Calculated properties

* LiNaTe₂ [P6₃/mmc]: LDA density of states within about 0.2 eV of the Fermi energy 0.123 states/eV per atom
* Pb₂Cs₂Cl₃Br₃ [Cm]: PBEsol hole eff. mass (directional harmonic avg.) 0.186 m_e
* GaC2N [P2221]: SevenNet-0 (machine-learned potential) (remark: doubtful: it relaxed to a cell whose proportions differ from the given one's by over 8%) volume per atom 8 Å³/atom
* AlCuRuCo [I-4m2]: SevenNet-l3i5 (machine-learned potential) (remark: doubtful: it relaxed to a cell whose proportions differ from the given one's by over 8%) Voigt–Reuss–Hill shear modulus 36.51 GPa, Young's modulus E in the Hill approximation 102.8 GPa, elastic stiffness c11 223.8 GPa, elastic stiffness c12 211.2 GPa, elastic stiffness c13 155.7 GPa, elastic stiffness c33 211.2 GPa
* AlB2-type zirconium diboride: PBEsol density of states within about 0.2 eV of the Fermi energy 0.104 states/eV per atom, Voigt–Reuss–Hill shear modulus 243.0 GPa, Young's modulus E in the Hill approximation 550.9 GPa, elastic stiffness c11 586.7 GPa, elastic stiffness c12 57.24 GPa, elastic stiffness c13 129.3 GPa [lab value: shear modulus 220 GPa (ceramic, >95% dense), Young's modulus 524 GPa (ceramic, 298 K, 99.4% dense, 0.5 wt% C sintering aid), C11 567.8 GPa (single crystal, 300 K), C12 56.9 GPa (single crystal, 300 K), C13 121 GPa (hexagonal)]
* MoNb₃Se₈ [Pmm2], (010) plane strained biaxially by -3%: rev-vdW-DF2 volume per atom 21 Å³/atom
* CaLiBr₃ [Pm-3m]: LDA hole eff. mass (directional harmonic avg.) 1.386 m_e
* Mo₃Nb [Pm-3m]: MACE-MPA-0 (machine-learned potential) formation energy 0.4 eV per atom